DFT results

HSE predicts that GaIn5N6 (gallium indium nitride) (space group P3m1) has a calculated VBM–CBM gap of 0.89 eV. GGA-PBE gives KCuH2Te2 (space group Pm) a cell volume per atom of 27.8 Å³/atom. GFN1-xTB (tight binding) gives Al2PAs (space group R3m) (+2.4% (0001) biaxial strain, out-of-plane dimension fixed) (remark: without LO-TO splitting) a highest-frequency Γ mode without LO–TO splitting of 372 cm^-1. GGA-PBEsol predicts that PbGeO4 (space group Cmmm) (remark: doubtful: it includes the strain energy of another functional's geometry) has a formation energy from the elements of -1.24 eV per atom. LDA gives NaBiS2 (sodium bismuth sulfide) (space group R-3m) a cell volume per atom of 23.0 Å³/atom. r²SCAN predicts that HgTe (mercury telluride) (space group P3_221) (+1.5% (0001) biaxial strain) has an elastic strain energy of 0.961 meV/atom and a mean in-plane stress (negative in compression) of 0.294 GPa. GGA-PBE predicts that monoclinic HfO2 (-3% (100) biaxial strain) has an a of 5.276 Å, a lattice constant b of 5.061 Å, a lattice constant c of 5.183 Å, a density ρ of 10.25 g/cc, an average nearest-neighbour interatomic distance of 2.077 Å and a longest Hf bond length in the first coordination shell of 2.227 Å. As measured, HfO2 (P21/c) has a = 5.117, b = 5.175, c = 5.291 Å (on the paper's own axes). As measured, unstrained HfO2 (monoclinic, baddeleyite type, P21/c) has a density of 10.108 g/cm³ (298 K, X-ray density). MS2 gives In3As2Sb (space group P3m1) (remark: doubtful: it includes the strain energy of another functional's geometry) a formation energy from the elements of -0.16 eV per atom. SevenNet-l3i5 (machine-learned potential) predicts that LiBrF6 (space group R-3) (remark: doubtful: it relaxed to a cell whose proportions differ from the given one's by over 8%) has a minimum optical phonon frequency ω_min at the Γ point (imaginary modes negative) of 20.45 cm^-1. PET-OMat-S (machine-learned potential) gives Li3Co2NiO6 (space group C2/m) a minimum optical phonon frequency ω_min at the Γ point (imaginary modes negative) of 165.6 cm^-1. GGA-PBE gives Mn2SeTe (space group P-6m2) (-2.4% biaxial strain in the (0001) plane) a magnetic moment of 0.00 μB per atom. GGA-PBEsol predicts that YTaO4 (space group P21) has a cell volume per atom of 11.7 Å³/atom. As measured, YTaO4 (P2/c) has a volume of 12.22 Å³/atom (diffraction). r²SCAN predicts that gamma-MoC has a cell volume per atom of 10.4 Å³/atom. LDA predicts that 2H-WTe2 (space group P6_3/mmc) has a cell volume per atom of 24.2 Å³/atom. GGA-PBE predicts that intermetallic NiAgPt2 (space group P4/mmm) (in the NiAgCu2 lattice) has a magnetic moment of 0.18 μB per atom. GFN1-xTB (tight binding) predicts that In4PAs2Sb (space group Pmm2) (+1.2% (001) biaxial strain) has a cell volume per atom of 29.2 Å³/atom. r²SCAN gives In2GaAlS6 (space group R3) (R3 order with 88% unlike pairs) (remark: doubtful: it includes the strain energy of another functional's geometry) an E − E(R3 order, 25% unlike pairs) of 18.52 meV/atom. GFN1-xTB (tight binding) gives 4H-SiC (space group P63mc) (-1% biaxial strain in the (11-20) plane) a calculated VBM–CBM gap of 2.36 eV. When unstrained SiC (4H polytype, P63mc) is measured, the band gap is 3.26 eV. GGA-PBE gives Pt2GeSi (space group Pmn2_1) a DOS(EF) of 0.224 states/eV per atom. r²SCAN gives intermetallic BaAgBi (space group P6_3/mmc) an a of 4.982 Å, a lattice constant c of 9.337 Å, a density ρ of 7.516 g/cc, an average nearest-neighbour interatomic distance of 3.152 Å, a minimum first-shell coordination distance d_min of Bi of 2.876 Å and a longest Bi bond length in the first coordination shell of 2.876 Å. Experiment gives it a = 4.949, c = 9.132 Å (powder XRD). SevenNet-0 (machine-learned potential) predicts that Ni3Cu (space group Cmmm) has a formation energy from the elements of 0.07 eV per atom. PBE0 gives GeTiO3 (space group P4mm) a calculated minimum vertical band gap of 4.841 eV. SevenNet-0 (machine-learned potential) gives Sn3GeO8 (space group Cm) a cell volume per atom of 13.4 Å³/atom. MACE-MPA-0 (machine-learned potential) predicts that Ti3W3Ir2 (space group Pmm2) has a cell volume per atom of 15.4 Å³/atom. rev-vdW-DF2 predicts that orthorhombic GeS (space group Pnma) (+1.2% (100) biaxial strain) (remark: doubtful) has an electron effective mass of 0.28 mₑ. GGA-PBE predicts that WMoO4 (tungsten molybdenum oxide) (space group Cmmm) (uniaxial strain ε = +0.75% along [010]) has a longest W bond length in the first coordination shell of 2.047 Å and an average strain perpendicular to the loading direction of -0.110 %. GW (G0W0 from PBE) gives NaYF4 (sodium yttrium fluoride) (space group R-3m) (uniaxial strain ε = +0.5% along [0001]) a calculated minimum vertical band gap of 10.15 eV. r²SCAN gives SiO2 (space group Cc) (-2.4% uniaxial strain along [010]) an orientationally averaged effective hole mass (harmonic average) of 2.427 mₑ, an elastic strain energy of 1.889 meV/atom and a uniaxial stress σ (positive in tension) of -1.294 GPa. SevenNet-l3i5 (machine-learned potential) gives Hf2ZrGeO8 (space group P-4m2) a cell volume per atom of 11.2 Å³/atom. LAK predicts that CsSnClI2 (space group Pmmm) (-1.5% uniaxial deformation along [010], cell otherwise fixed) has an electron effective mass of 0.87 mₑ. PET-OMat-S (machine-learned potential) predicts that LiLa2ZnIn2 (space group P-6m2) (remark: without LO-TO splitting) has a highest-frequency Γ mode without LO–TO splitting of 353 cm^-1. B3LYP gives TiO2 (titanium oxide) (space group P6_222) (+2% (10-10) biaxial strain) a calculated minimum vertical band gap of 5.070 eV. Measurements on unstrained TiO2 (anatase, I41/amd) find a smallest direct gap of 3.98 eV (experiment quoted from earlier work).